{"compound": "Cr₃Ga₂Mn", "space_group": "P4mm, tetragonal", "method": "r2SCAN", "density [g/cm³]": 6.96, "formation energy ΔEcp relative to the most competing phases [meV/atom]": 40, "E_coh per atom [eV per atom]": 3.32, "electronic DOS g(EF) [per eV per atom]": 0.54}
{"compound": "O₆Pb₄Ti", "space_group": "Cc, monoclinic", "method": "r2SCAN", "volume [A^3/atom]": 19.0}
{"compound": "AlNd₂Ni₂", "space_group": "Immm, orthorhombic", "method": "r2SCAN", "shear modulus [GPa]": 29, "modulus of elasticity in tension [GPa]": 78}
{"compound": "trirutile O₆Ta₂V", "system": "species: O2", "method": "r2SCAN", "O₂ release energy [eV per molecule]": 8.85, "first-step weight loss due to O₂ release [%]": 18.9}
{"compound": "AlCrO₃", "space_group": "P2₁/m, monoclinic", "method": "r2SCAN+U+rVV10", "shear modulus [GPa]": 81, "modulus of elasticity in tension [GPa]": 208}
{"compound": "K2Pt3Te4", "space_group": "Fmmm", "method": "r2SCAN+rVV10", "calculated smallest direct gap [eV]": 0.90}
{"compound": "Nb2NiAs", "space_group": "P21/m", "system": "(100) surface", "method": "the study of adsorption in HSE06+D4 (starting from r2SCAN's structures)", "adsorption energy of hydrogen from HSE06 with the D4 dispersion correction [eV]": -0.97}
{"compound": "UTi3Tc4", "space_group": "Pmmm", "method": "r2SCAN", "density [g/cm³]": 10.22, "formation energy ΔEcp relative to the most competing phases [meV/atom]": 50, "E_coh per atom [eV per atom]": 6.04, "electronic DOS g(EF) [per eV per atom]": 0.82}
{"compound": "tetragonal NbRu", "method": "r2SCAN", "particle elongation (Gibbs–Wulff construction)": 1, "flatness of the equilibrium crystal habit": 1.05, "dominant facet family's share of the equilibrium crystal shape (ECS) area [%]": 49.9, "Wulff-averaged surface energy [J m-2]": 2.13, "formation energy ΔEf for a 5 nm crystallite [eV per atom]": 0.037, "degree of sphericity of the equilibrium crystal habit": 0.95}
{"compound": "burnt lime", "system": "Mn incorporated on the Ca sublattice (MnCa)", "method": "the study of a defect in HSE06 (with r2SCAN's lattice and size correction)", "donor level below the CBM (HSE06) [eV]": 3.41, "min(ET − EV, EC − ET) for the deepest defect level in HSE06 [eV]": 1.90}
{"compound": "GaAl3N4", "space_group": "Cm", "method": "HSE06", "calculated electronic band gap [eV]": 4.90, "experiment": "GaAl3N4 (alloy, P63mc): band gap = 5.2 eV (film, doped, 295 K, photoluminescence)"}
{"compound": "bismuth scandium oxide", "space_group": "R3c, rhombohedral", "method": "r2SCAN+rVV10, from the elastic constants", "polycrystalline longitudinal sound velocity [km s⁻¹]": 4.71, "polycrystalline transverse sound velocity [km s⁻¹]": 2.48, "Debye temperature θD calculated from elastic constants [K]": 341}
{"compound": "AgHoTe₂", "space_group": "P-42₁m, tetragonal", "method": "r2SCAN+rVV10", "volume [A^3/atom]": 28.9}
{"compound": "AlBa₃N₃", "space_group": "P6₃/m, hexagonal", "method": "r2SCAN", "density [g/cm³]": 4.92, "formation energy ΔEcp relative to the most competing phases [meV/atom]": 80, "E_coh per atom [eV per atom]": 4.30}
{"compound": "SrMg2Sb2", "space_group": "P-3m1", "system": "(10-11) surface", "method": "r2SCAN+rVV10", "valence band maximum below the vacuum level [eV]": 4.02}
{"compound": "AlAsSZn", "space_group": "Pca2₁, orthorhombic", "method": "DD-r2SCANH with spin-orbit coupling", "calculated electronic band gap [eV]": 3.32}
{"compound": "Ce2Zn", "space_group": "I4/mmm", "method": "r2SCAN", "calculated electronic band gap [eV]": 0.00}
{"compound": "tungsten dinitride", "space_group": "P6₄22, hexagonal", "method": "r2SCAN, without spin-orbit coupling, averaged at 300 K, over all directions", "direction-averaged hole mass [m_e]": 0.89}
{"compound": "Ga₂O₅Zn₂ (10-10) surface", "space_group": "P6₃/mmc, hexagonal", "method": "r2SCAN", "valence band maximum below the vacuum level [eV]": 6.23}
{"compound": "Sn7MoO16", "space_group": "C2", "method": "PBEsol", "calculated electronic band gap [eV]": 0.00}
{"compound": "Y2ZrN3", "space_group": "I4/mmm", "method": "r2SCAN", "shear modulus [GPa]": 144, "modulus of elasticity in tension [GPa]": 346}
{"compound": "Co₃HfSi₂ (0 0 1) surface", "space_group": "Pmmn, orthorhombic", "method": "PET-MAD", "ΔE_ads of undissociated H₂O (relaxed and computed with an ML potential) [eV]": -1.02}
{"compound": "Co2NbTe2", "space_group": "Pnma", "method": "r2SCAN+rVV10", "sliding barrier ΔE_slide [meV/Å^2]": 1.71, "sliding barrier ΔE_slide (larger value if there are two inequivalent gaps) [meV/Å^2]": 1.71}
{"compound": "Ba3P4", "space_group": "Fdd2", "method": "the study of doping limits (r2SCAN+rVV10, against HSE06's band edges)", "upper limit of the Fermi level under n-type doping, measured down from the CBM [eV]": -0.56, "EF − EV at the p-type doping limit [eV]": -0.28}
{"compound": "BeGe₂N₄Zn", "space_group": "Pmn2₁, orthorhombic", "method": "HSE06", "calculated electronic band gap [eV]": 3.85}
{"compound": "Bi5Cu4S10", "space_group": "C2/m", "method": "r2SCAN", "bulk modulus K [GPa]": 49}
{"compound": "As₄Ga₄SZn", "space_group": "R3m, rhombohedral", "method": "r2SCAN+rVV10", "bulk modulus K [GPa]": 75}
{"compound": "Cu₂MgSnTe₄", "space_group": "I-42m, tetragonal", "system": "Zn interstitial defect (Znᵢ)", "method": "the study of a defect (r2SCAN+rVV10, against HSE06's band edges)", "defect formation energy at mid-gap under the most favorable growth conditions [eV]": 2.09, "interstitial formation energy at mid-gap (elemental reference) [eV]": 1.24}
{"compound": "F₆IrMg", "space_group": "R-3, rhombohedral", "method": "r2SCAN", "remark": "the magnetic order is undecided", "maximum atomic magnetic moment μ_max [μ_B]": 0.52, "magnetization [T]": 0.12, "FM stabilisation energy against the most favourable competing order [meV per magnetic atom]": 0.0}
{"compound": "MgO₆Ru₂", "space_group": "P4₂/mnm, tetragonal", "system": "C interstitial defect (Cᵢ)", "method": "r2SCAN", "remark": "may include the filling of a band, with the framework broken", "interstitial carbon binding energy [eV]": 0.30}
{"compound": "MgMo₂O₄", "space_group": "Fd-3m, cubic", "method": "r2SCAN+U", "magnetic moment [μ_B/atom]": 0.00}
{"compound": "AgPtAsS2", "space_group": "Cmc21", "system": "(010) surface", "method": "r2SCAN", "ΔE_ads of undissociated CH₄ at the r²SCAN level [eV]": -0.14}